First-principles data

With HSE06 hybrid DFT, we obtain for GePb₂Te₃ [No. 164] an atomic volume of 32 A^3/atom.
Calculations on BaPtAs₂O₈ [No. 12] with GW (G₀W₀@r2SCAN) yield a calculated band-gap energy of 3.8 eV.
With PET-MAD-S 1.6 (machine-learned potential), we obtain for Ga₂AlSbAs₂ [No. 21] a Hill shear modulus of 23.81 GPa, a VRH Young's modulus of 63.64 GPa, a largest normal-mode wavenumber at the simulation cell's Brillouin-zone center of 270.3 cm^-1, a Poisson's ratio (Voigt–Reuss–Hill average) of 0.337, a longitudinal wave speed cL in a polycrystal of 4.023 km s⁻¹ and a polycrystalline shear wave velocity of 1.996 km s⁻¹.
Calculations on scandium monotelluride (ScTe) [No. 194] (at 1.5 GPa) with DFT (PBEsol) yield a mean density of states in a window of roughly ±0.2 eV centred on EF of 0.531 states/eV per atom.
With HSE06 hybrid DFT, we obtain for Na₃LiH₄Se₄ [No. 1] a calculated lowest direct bandgap of 3.727 eV.
Calculations on Ba₂Li [No. 140] (on the lattice of Ba2Zn) with DFT (PBEsol) yield a lowest optical-branch frequency at the BZ center (negative for an imaginary mode) of -34.07 cm^-1.
With r2SCAN meta-GGA, we obtain for Al₂NP [No. 31] (-1% biaxial strain in the (001) plane) a lowest optical-branch frequency at the BZ center (negative for an imaginary mode) of 107.5 cm^-1, an isotropic average of the lattice thermal conductivity tensor at 300 K of 40.24 W m-1 K-1 and a κl,avg (300 K, no isotope scattering) of 40.25 W m-1 K-1.
With r2SCAN meta-GGA, we obtain for Nb₇Cu [No. 123] a lowest optical-branch frequency at the BZ center (negative for an imaginary mode) of 88.44 cm^-1.
With HSE06 hybrid DFT, we obtain for Ga₂Al₂BAs₅ [No. 160] (+1% biaxial strain in the (10-10) plane) a calculated lowest direct bandgap of 0.764 eV, a strain energy per atom of 2.285 meV atom⁻¹ and an average of the two in-plane principal stresses (tension taken as positive) of 1.715 GPa.
Calculations on Li₂SOH₂ [No. 31] with WC (remark: doubtful: it relaxed to a cell whose proportions differ from the given one's by over 8%) yield an atomic volume of 11 A^3/atom.
Calculations on InAl3P4 [P3m1] (+6.75% shear strain between [0001] and [1-100]) with DFT (PBEsol) yield a lowest optical-branch frequency at the BZ center (negative for an imaginary mode) of 54.64 cm^-1, an orientationally averaged electronic relative permittivity εr,∞ of 8.969 and a static refractive index n(0) averaged over directions of 2.995.
With DFT (PBEsol), we obtain for TaIr₂In [No. 225] a mean density of states in a window of roughly ±0.2 eV centred on EF of 1.271 states/eV per atom and a mean Fermi velocity ⟨vF⟩ of 2.461 10⁵ m/s.
With r2SCAN meta-GGA, we obtain for Al₃B₃As₄Sb₂ [No. 156] (+1.5% biaxial strain in the (0001) plane) (remark: without LO-TO splitting) a highest phonon wavenumber at q = 0 (without LO–TO splitting) of 616 cm^-1.
With HSE06 hybrid DFT, we obtain for tantalum monoxide (TaO) [No. 166] (at 8 GPa) (remark: without LO-TO splitting) a highest phonon wavenumber at q = 0 (without LO–TO splitting) of 408 cm^-1.
Calculations on Cs2TeCl4I2 [I4/mmm] with PBEsol+D3 yield a conduction-band effective mass of 0.25 mₑ.
Calculations on MgHg₂ZnTe₄ [No. 156] (+1.12% shear strain between [11-20] and [0001]) with HSE06 hybrid DFT yield a lowest optical-branch frequency at the BZ center (negative for an imaginary mode) of 21.15 cm^-1.
Calculations on MoSeTe [No. 164] (on the lattice of ZrSeTe) with DFT-LDA yield a mean density of states in a window of roughly ±0.2 eV centred on EF of 0.603 states/eV per atom and a maximum local spin moment of 0.000 μB.
In experiments on unstrained TiRh3 (Pm-3m), the band gap is 0 eV (a metal, no gap). With r2SCAN meta-GGA, we obtain for TiRh₃ [No. 221] (+3% uniaxial strain along [001], other dimensions held) a calculated band-gap energy of 0.0 eV.
With HSE06 hybrid DFT, we obtain for Ba₃FeBi₂O₉ [No. 164] an atomic volume of 15 A^3/atom.
Measurements on MgS (Fm-3m) find a volume of 17.61 Å³/atom (diffraction). Calculations on MgS [P42/mnm] with HSE06 hybrid DFT yield an atomic volume of 24 A^3/atom.
Calculations on NbFeIr₆ [No. 187] with SCAN (remark: not the ground state; doubtful: it includes the strain energy of another functional's geometry) yield a mixing energy relative to NbIr₃ and FeIr₃ in the P63/mmc structure of 32.53 meV atom⁻¹.
With DFT-LDA, we obtain for MgPtPdSi [No. 216] an atomic volume of 14 A^3/atom.
With RPA@r2SCAN, we obtain for Mo₂RhNi [No. 123] a ΔHf of -0.1 eV atom⁻¹.
Calculations on Mg₄ZnO₅ [No. 160] with r2SCAN meta-GGA yield a conduction-band effective mass of 0.35 mₑ.